When CoTi2N2 (I4/mmm, tetragonal) is calculated with r2SCAN (remark: doubtful), the largest spin moment on one atom is 1.006 μB.
When Au2Pd2AgNi (P3m1, trigonal) is calculated with PBEsol, the volume is 15 Å³ per atom.
When AlIn6N3As4 (R3m, rhombohedral) is calculated with r2SCAN (remark: doubtful: it includes the strain energy of another functional's geometry), the formation energy is 0.1 eV per atom.
When RuNi2Cu3 (Pm) (+2% biaxial strain in the (010) plane, other dimensions held) is calculated with HSEsol, the density of states within about 0.2 eV of the Fermi level is 0.505 states/eV per atom.
We ran HSEsol on Al5Ru6P (Immm, orthorhombic) and found that its volume is 13 Å³ per atom.
We ran GFN1-xTB (tight binding) on SnGeSi4N8 (Pm, monoclinic) and found that its calculated band gap is 1.8 eV.
We ran RS-DDH on Cs2GaH4F (P4/mmm) and found that its onset of strong absorption (10 per μm) is 5.616 eV, its reflectance at 589 nm is 6.135 %, its refractive index at 589 nm is 1.659, its extinction coefficient at 589 nm is 0.000, its refractive index at 193 nm is 1.980 and its extinction coefficient at 193 nm is 0.270.
When TaTiO4 (C2/m, monoclinic) is calculated with r2SCAN, the volume is 13 Å³ per atom.
We ran BEEF-vdW on C10H4Cl5NO2S (P-1) (-1% uniaxial strain along [001]) and found that its volume is 17 Å³ per atom. Experiment gives unstrained C10H4Cl5NO2S (P-1) a volume of 15.86 Å³/atom (294 K, diffraction).
When Al5PAs2Sb2 (I-4m2) (on the lattice of Ga5PAs2Sb2) is calculated with HSE06, the calculated band gap is 1.5 eV.
We ran HSEsol on GeSe3 (P21/m) and found that its calculated smallest direct gap is 0.390 eV.
We ran r²SCAN+rVV10 on Mn8CaBaAs4 (P2/m, monoclinic) (remark: doubtful: the cells may be in different spin or electronic states, so their differences needn't come from the stated change) and found that its magnetic moment is 2.4 μB per atom.